Calculated properties

delafossite copper aluminum oxide (R-3m) by HSE → calculated bandgap energy 3.5 eV
orthorhombic CdZn3(NH2)2F6 (Pmn2_1) by HSE → formation enthalpy -1.5 eV/atom
tetragonal Ba2Nb5O9 (P4/mmm), (201) surface by r²SCAN → surface energy 1.5 J m-2
Cs3AsSe4 (Pnma) by HSE06+D3 → mean atomic volume 36 Å³ per atom
MoS3 (P21/m), (101) surface by r2SCAN+rVV10 → work function Φ 4.6 eV
BaGa2Si4Te12 (I422) by GGA-PBEsol → shear modulus μ 10 GPa, Young's modulus E 24 GPa
orthorhombic beryllium silicon nitride (Pna2_1), (320) surface by r²SCAN (remark: may be polar) → surface energy 2.7 J m-2
monoclinic Sc2Ti2C3 (C2/m) by r²SCAN (remark: the magnetic order is undecided) → magnetic moment 0.0 μB/atom
tetragonal iron platinum (P4/nmm) by r²SCAN → formation enthalpy -0.2 eV/atom; vs measured: FePt (P4/mmm): formation enthalpy = -45.9 kJ/mol (give or take 0.02)
monoclinic LaMn2AuTe2O12 (C2/c) by r2SCAN+U → bulk elastic modulus 116 GPa
monoclinic PbBi2O4 (C2/m), (001) surface by r2SCAN+rVV10 → ionization energy 4.3 eV
Pb3BiTe4 (Pm-3m) by r²SCAN (remark: the magnetic order is undecided) → magnetic moment 0.0 μB/atom
inverse spinel nickel aluminate (Imma), start: r²SCAN by G₀W₀@r2SCAN → Eg (G0W0/r2SCAN) 4.10 eV, minimum direct quasiparticle gap within a single spin channel (G_0W_0, r²SCAN starting point) 4.10 eV, spin splitting of the conduction band edge (r2SCAN+G0W0) 0.00 eV, VBM spin splitting from G0W0 with an r2SCAN starting point 0.00 eV; vs measured: NiAl2O4 (spinel, Fd-3m): optical gap = 3.34 eV (ceramic, 298 K, direct-transition plot, UV-Vis absorption)
cuprite cuprous oxide, (211) surface by r2SCAN+U+rVV10 (remark: may be polar) → surface energy 1.3 J m-2
tetragonal BaMg2As2 (I4/mmm) by HSE → calculated bandgap energy 1.1 eV
hexagonal Ta3V2Si3C (P6_3/mcm), copper dissolved at low concentration by r²SCAN → solution enthalpy ΔH_sol of copper 0.43 eV, Cu solution enthalpy at saturation 0.43 eV, relaxation volume of the Cu solute 0.4 Å^3, change in heat of solution ΔH_sol on going from the elemental reference to saturation 0.00 eV
rhombohedral Rh4Sb3Te5 (R3) by r2SCAN+rVV10 → ρ 8.82 g/cm³, E_compound − E_competing phases 10 meV atom⁻¹, cohesive energy (E_coh) 4.22 eV/atom, DOS at EF 0.38 per eV per atom
orthorhombic BaCa2Ru2O7 (Cmc2_1) by r2SCAN+rVV10 → mean atomic volume 13 Å³ per atom
Zr2BN (Cmcm) by r²SCAN → mean atomic volume 13 Å³ per atom
tetragonal FeIr8 (I4/mmm) by r²SCAN → ρ 20.98 g/cm³, E_compound − E_competing phases 38 meV atom⁻¹, cohesive energy (E_coh) 6.88 eV/atom, DOS at EF 0.87 per eV per atom
tetragonal Mn2SnO6 (P4_2/mnm) by r²SCAN → largest site-resolved magnetic moment 2.46 μB, spontaneous magnetization 0.00 T, lowest energy among non-FM spin configurations, referenced to FM -41 meV per magnetic atom
cubic EuIn30SnAs32 (P-43m) by r2SCAN+rVV10 → mean atomic volume 28 Å³ per atom
RbAg2VSe3S (P1) by r²SCAN → calculated minimum direct band gap 1.06 eV
orthorhombic K2AuAs (Cmcm), (100) surface by r²SCAN → ionization energy 1.8 eV
rhombohedral NaBiTe2 (R-3m) by r²SCAN → formation enthalpy -0.7 eV/atom
orthorhombic HgBeF4 (Ama2) by HSE → calculated minimum direct band gap 4.72 eV, calculated band gap with SOC 4.48 eV
cubic Os2TaAl (Fm-3m), (331) surface by r2SCAN+rVV10 → surface energy 3.8 J m-2
trigonal W3TeS5 (P31m) by r²SCAN → magnetic moment 0.0 μB/atom
MgMo2O6 (P42/mnm), (110) surface by r²SCAN → r2SCAN molecular adsorption energy of H2 -0.13 eV
orthorhombic TiMnCo (Imma) by r²SCAN → average energy of a set of vacancies 2.56 eV
tetragonal thallium gallium telluride (I4/mcm) by r2SCAN+rVV10 → magnetic moment 0.0 μB/atom
triclinic Cu6Mg3Zn4Al4Se16 (P1), (11-2) surface by r²SCAN → surface energy 0.5 J m-2